First-principles data

| Formula | Symmetry | Case | Method | Volume per atom [Å³ per atom] | experiment |
|---|---|---|---|---|---|
| antiferrodistortive europium titanate | - | under biaxial strain of +1.2% in the (001) plane | MACE-MPA-0 (machine-learned potential) | 12.4 | unstrained EuTiO3 (Pm-3m): volume = 11.91 Å³/atom (diffraction) |
| Pr₂V₂O₇ | Fd-3m | - | PET-OMat-S (machine-learned potential) | 12.8 | - |
| Pd5TlAs | P4/mmm | -1% uniaxial strain along [100] | r2SCAN | 16.5 | - |
| HfPtGe2 | Pmn21 | -1% biaxial strain in the (001) plane | PET-OMAD-S (machine-learned potential) | 17.4 | - |